{"formula": "Ru₃PdAl₄", "sg": "Pmmm", "xc": "r2SCAN", "D_calc [g/cm3]": 8.014, "⟨d_NN⟩ [Å]": 2.553, "a-axis length [Å]": 3.032, "b [Å]": 4.196, "cell length c [Å]": 8.428, "average Pd-site bond length (14 nearest neighbors) [Å]": 2.772}
{"formula": "SrAg₂PbS₄", "sg": "I4̄2m", "xc": "MGGAC", "average DOS within approximately ±0.2 eV of the Fermi level [states/eV per atom]": 0.448}
{"formula": "MgZn₂SeTe₂", "sg": "Imm2", "case": "+4.5% shear deformation between [100] and [010]", "xc": "PBEsol", "total (electronic + ionic) dielectric constant": 10.0}
{"formula": "BaSrTi₂O₆", "sg": "Fm3̄m", "xc": "RPA@r2SCAN", "enthalpy of formation [eV per atom]": -3.38}
{"formula": "AlPTeSe₃", "sg": "P1", "xc": "OFR2", "directionally averaged hole effective mass (harmonic mean) [m0]": 0.724}
{"formula": "BeS", "sg": "P63/mmc", "xc": "HSE06+D3(BJ)", "remark": "doubtful: it includes the strain energy of another functional's geometry", "energy relative to wurtzite [meV/atom]": 492.9}
{"formula": "NaLaSSe", "sg": "R3m", "xc": "PBEsol", "directionally averaged hole effective mass (harmonic mean) [m0]": 1.288, "G_H [GPa]": 22.59, "Young's modulus E in the Hill approximation [GPa]": 56.70, "c11 [GPa]": 86.20, "c12 [GPa]": 27.68}
{"formula": "CdZn₃SeTeS₂", "sg": "Amm2", "xc": "Stillinger-Weber (force field)", "G_H [GPa]": 34.80, "Young's modulus E in the Hill approximation [GPa]": 90.58, "maximum zone-centre phonon frequency ω_max of the modelled cell [cm^-1]": 426.1, "ΔH_mix relative to CdZn₃SeTe₃ (Amm2) and CdZn₃SeS₃ (Amm2) [meV/atom]": 5.215, "Poisson's ratio from the Hill-averaged bulk and shear moduli": 0.301, "aggregate compressional wave velocity V_P [km/s]": 4.944}
{"formula": "VS₂", "sg": "Pa3̄", "case": "at the lattice parameters of MnS₂", "xc": "PBEsol", "remark": "without LO-TO splitting", "ω_max(Γ) [cm^-1]": 423, "lab value": "unstrained VS2 (P-3m1): highest zone-centre phonon 390 cm⁻¹ (powder, 5 K, far-infrared absorption in a CsI pellet)"}
{"formula": "Ca2MgO3", "sg": "P-3m1", "xc": "r2SCAN", "a-axis length [Å]": 3.257, "cell length c [Å]": 8.000, "D_calc [g/cm3]": 3.444, "⟨d_NN⟩ [Å]": 2.284, "average distance between Mg and its 6 nearest neighbours [Å]": 2.215}
{"formula": "ScNiAl", "sg": "P-62m", "xc": "PBEsol", "incompressibility [GPa]": 116}
{"formula": "Cu₄Zn₂SiGeSe₅S₃", "sg": "P1", "xc": "AM05", "remark": "doubtful: it includes the strain energy of another functional's geometry", "enthalpy of formation [eV per atom]": -0.39}
{"formula": "Ca₂CuZn₃", "sg": "R3̄m", "xc": "r2SCAN", "average volume per atom [Å³ per atom]": 18.9}
{"formula": "alpha-AlF3", "sg": "R-3c", "xc": "PBEsol", "c44 [GPa]": 73.94, "maximum zone-centre phonon frequency ω_max of the modelled cell [cm^-1]": 694.1, "Poisson's ratio from the Hill-averaged bulk and shear moduli": -0.006, "aggregate compressional wave velocity V_P [km/s]": 6.276, "transverse sound velocity v_t of the polycrystalline aggregate [km/s]": 4.451, "elastic Debye temperature θ_D [K]": 645.0}
{"formula": "Sr₂RuGa", "sg": "R3m", "xc": "rev-vdW-DF2", "average volume per atom [Å³ per atom]": 32.6}
{"formula": "SrNiCu₂", "sg": "R3m", "xc": "PET-OMat-S (machine-learned potential)", "G_H [GPa]": 26.36, "Young's modulus E in the Hill approximation [GPa]": 68.93, "c11 [GPa]": 140.6, "c12 [GPa]": 57.37, "c13 [GPa]": 21.20, "c33 [GPa]": 86.00}